First-principles data

At the SevenNet-0 (machine-learned potential) level, Li$_{16}$Sb$_{2}$N$_{8}$O (space group R$\bar{3}$, #148) shows an arithmetic mean of the Voigt and Reuss shear moduli of 53.16 GPa, an E$_{VRH}$ of 128.4 GPa, a stiffness matrix element C11 of 146.1 GPa, a stiffness matrix element C12 of 37.03 GPa, a stiffness matrix element C13 of 46.75 GPa and a stiffness matrix element C33 of 109.7 GPa. At the PET-OMAD-S (machine-learned potential) level, Sn$_{4}$PbGeS$_{6}$ (space group C2/m, #12) shows an arithmetic mean of the Voigt and Reuss shear moduli of 24.83 GPa, an E$_{VRH}$ of 65.02 GPa, a polycrystalline Poisson's ratio ν (Hill average) of 0.309, a longitudinal sound velocity v$_{l}$ (polycrystalline) of 3.992 km s⁻¹, a transverse elastic wave velocity in the polycrystal of 2.098 km s⁻¹ and a Θ$_{D}$ (elastic) of 244.8 K. According to PET-OMat-S (machine-learned potential), InGaNAs (space group Pmm2, #25) has an arithmetic mean of the Voigt and Reuss shear moduli of 27.70 GPa, an E$_{VRH}$ of 74.44 GPa, a polycrystalline Poisson's ratio ν (Hill average) of 0.344, a hardness (Vickers, empirical estimate) of 4.182 GPa, a longitudinal sound velocity v$_{l}$ (polycrystalline) of 4.466 km s⁻¹ and a transverse elastic wave velocity in the polycrystal of 2.179 km s⁻¹. At the PET-MAD-S 1.6 (machine-learned potential) level, Al$_{5}$C$_{3}$P (space group P6$_{3}$mc, #186) shows an arithmetic mean of the Voigt and Reuss shear moduli of 75.54 GPa, an E$_{VRH}$ of 189.8 GPa, a stiffness matrix element C11 of 222.9 GPa, a stiffness matrix element C12 of 90.56 GPa, a stiffness matrix element C13 of 55.49 GPa and a stiffness matrix element C33 of 327.1 GPa. According to DFT (PBEsol), sinoite (Si$_{2}$N$_{2}$O) has an arithmetic mean of the Voigt and Reuss shear moduli of 92.76 GPa and an E$_{VRH}$ of 223.3 GPa. Experiment gives Si2N2O (Cmc21) a shear modulus of 100 GPa (ceramic, extrapolated to zero porosity, MgO additive, ultrasonic phase comparison) and a Young's modulus of 222 GPa (ceramic, hot pressed with 5 wt% MgO, 99% dense). At the DFT-LDA level, CsTlPtCl$_{3}$Br$_{3}$ (space group R3m, #160) shows an arithmetic mean of the Voigt and Reuss shear moduli of 11.88 GPa, an E$_{VRH}$ of 30.52 GPa, a stiffness matrix element C11 of 42.12 GPa, a stiffness matrix element C12 of 16.68 GPa and a stiffness matrix element C13 of 12.72 GPa. According to PET-MAD-S 1.6 (machine-learned potential), Cd$_{4}$SSe$_{2}$Te (space group Pm, #6) has an arithmetic mean of the Voigt and Reuss shear moduli of 13.61 GPa, an E$_{VRH}$ of 37.21 GPa, a polycrystalline Poisson's ratio ν (Hill average) of 0.367, a longitudinal sound velocity v$_{l}$ (polycrystalline) of 3.464 km s⁻¹, a transverse elastic wave velocity in the polycrystal of 1.585 km s⁻¹ and a Θ$_{D}$ (elastic) of 172.3 K. According to SevenNet-l3i5 (machine-learned potential), Zn$_{7}$S$_{2}$Se$_{5}$ (space group R3m, #160) has an arithmetic mean of the Voigt and Reuss shear moduli of 23.41 GPa, an E$_{VRH}$ of 62.38 GPa, a stiffness matrix element C11 of 99.69 GPa, a stiffness matrix element C12 of 46.38 GPa, a stiffness matrix element C13 of 39.53 GPa and a stiffness matrix element C33 of 107.9 GPa. At the PET-MAD-S 1.6 (machine-learned potential) level, SnSi$_{7}$C$_{8}$ (space group Pm, #6) shows an arithmetic mean of the Voigt and Reuss shear moduli of 160.0 GPa, an E$_{VRH}$ of 379.6 GPa, a polycrystalline Poisson's ratio ν (Hill average) of 0.186, a hardness (Vickers, empirical estimate) of 24.16 GPa, a longitudinal sound velocity v$_{l}$ (polycrystalline) of 10.36 km s⁻¹ and a transverse elastic wave velocity in the polycrystal of 6.432 km s⁻¹. At the DFT (PBEsol) level, GdAuSn (space group F$\bar{4}$3m, #216) shows an arithmetic mean of the Voigt and Reuss shear moduli of 41.11 GPa, an E$_{VRH}$ of 106.6 GPa, a stiffness matrix element C11 of 139.1 GPa, a stiffness matrix element C12 of 61.31 GPa, a stiffness matrix element C44 of 42.66 GPa and a largest atomic spin magnetic moment of 6.804 μ_B. According to DFT-LDA, ZrSiS (space group P4/nmm) (remark: doubtful) has an arithmetic mean of the Voigt and Reuss shear moduli of 101.3 GPa, an E$_{VRH}$ of 247.8 GPa, a stiffness matrix element C11 of 285.9 GPa, a stiffness matrix element C12 of 89.79 GPa, a stiffness matrix element C13 of 84.82 GPa and a stiffness matrix element C33 of 253.9 GPa. According to SevenNet-0 (machine-learned potential), LaCoMnSi2 (space group I-4m2) has an arithmetic mean of the Voigt and Reuss shear moduli of 39.46 GPa, an E$_{VRH}$ of 104.9 GPa, a stiffness matrix element C11 of 175.7 GPa, a stiffness matrix element C12 of 85.69 GPa, a stiffness matrix element C13 of 85.28 GPa and a stiffness matrix element C33 of 101.6 GPa. At the DFT (PBE) level, Ga$_{3}$AlSb$_{2}$As$_{2}$ (space group Cm, #8) shows an arithmetic mean of the Voigt and Reuss shear moduli of 31.16 GPa and an E$_{VRH}$ of 77.77 GPa. At the r2SCAN+rVV10 level, calcite-type GaBO3 (space group R-3c) shows an arithmetic mean of the Voigt and Reuss shear moduli of 119.9 GPa, an E$_{VRH}$ of 304.4 GPa, a stiffness matrix element C11 of 467.4 GPa, a stiffness matrix element C12 of 169.2 GPa and a stiffness matrix element C13 of 117.4 GPa. According to PET-OMat-S (machine-learned potential), zinc-blende SiGe (space group F$\bar{4}$3m, #216) has an arithmetic mean of the Voigt and Reuss shear moduli of 53.24 GPa, an E$_{VRH}$ of 128.3 GPa, an E − E(P3m1) of -1.32 meV/atom, a polycrystalline Poisson's ratio ν (Hill average) of 0.205, a hardness (Vickers, empirical estimate) of 8.039 GPa and a longitudinal sound velocity v$_{l}$ (polycrystalline) of 6.135 km s⁻¹. According to SevenNet-l3i5 (machine-learned potential), Ge$_{3}$Si$_{3}$N$_{8}$ (space group C2, #5) has an arithmetic mean of the Voigt and Reuss shear moduli of 119.0 GPa and an E$_{VRH}$ of 300.6 GPa. At the MACE-MPA-0 (machine-learned potential) level, Fe$_{3}$Cu$_{5}$ (space group Pmm2, #25) shows an arithmetic mean of the Voigt and Reuss shear moduli of 47.98 GPa and an E$_{VRH}$ of 128.7 GPa. According to DFT-LDA, InGa$_{2}$AlO$_{6}$ (space group R3, #146) has an arithmetic mean of the Voigt and Reuss shear moduli of 96.76 GPa, an E$_{VRH}$ of 253.5 GPa, a stiffness matrix element C11 of 390.4 GPa, a stiffness matrix element C12 of 180.0 GPa and a stiffness matrix element C13 of 134.4 GPa. At the DFT (PBE) level, CuAu-ordered InGaP$_{2}$ shows an arithmetic mean of the Voigt and Reuss shear moduli of 38.94 GPa, an E$_{VRH}$ of 97.73 GPa, a stiffness matrix element C11 of 124.3 GPa, a stiffness matrix element C12 of 25.16 GPa and a stiffness matrix element C13 of 48.62 GPa. According to PET-OMat-S (machine-learned potential), Ga2AlAs3 (space group Imm2) has an arithmetic mean of the Voigt and Reuss shear moduli of 39.20 GPa and an E$_{VRH}$ of 97.08 GPa. At the PET-OMat-S (machine-learned potential) level, V$_{4}$S$_{7}$Se (space group R3m, #160) shows an arithmetic mean of the Voigt and Reuss shear moduli of 24.61 GPa, an E$_{VRH}$ of 62.58 GPa, a stiffness matrix element C11 of 73.35 GPa, a stiffness matrix element C12 of 35.73 GPa, a stiffness matrix element C13 of 25.61 GPa and a stiffness matrix element C33 of 90.32 GPa. At the DFT (PBEsol) level, c-HfO$_{2}$ shows an arithmetic mean of the Voigt and Reuss shear moduli of 116.2 GPa, an E$_{VRH}$ of 304.0 GPa, an E − E(Pca21) of 51.15 meV/atom, a polycrystalline Poisson's ratio ν (Hill average) of 0.308 and a longitudinal sound velocity v$_{l}$ (polycrystalline) of 6.204 km s⁻¹. Measurements on HfO2 (P21/c) find a shear modulus of 109.2 GPa (powder, sonic resonance at room temperature). Measurements on HfO2 (phase not stated) find a Young's modulus of 220 GPa and a Poisson's ratio of 0.25 (bulk value). According to PET-OMat-S (machine-learned potential), Zr$_{3}$Ge$_{3}$N$_{8}$ (space group R3, #146) has an arithmetic mean of the Voigt and Reuss shear moduli of 52.96 GPa, an E$_{VRH}$ of 138.1 GPa, a stiffness matrix element C11 of 158.2 GPa, a stiffness matrix element C12 of 71.35 GPa, a stiffness matrix element C13 of 87.05 GPa and a stiffness matrix element C33 of 301.5 GPa. At the MACE-MPA-0 (machine-learned potential) level, Li$_{2}$TaSbO$_{6}$ (space group P4/m, #83) shows an arithmetic mean of the Voigt and Reuss shear moduli of 97.40 GPa, an E$_{VRH}$ of 239.2 GPa, a stiffness matrix element C11 of 239.2 GPa, a stiffness matrix element C12 of 114.8 GPa, a stiffness matrix element C13 of 56.42 GPa and a stiffness matrix element C33 of 397.1 GPa.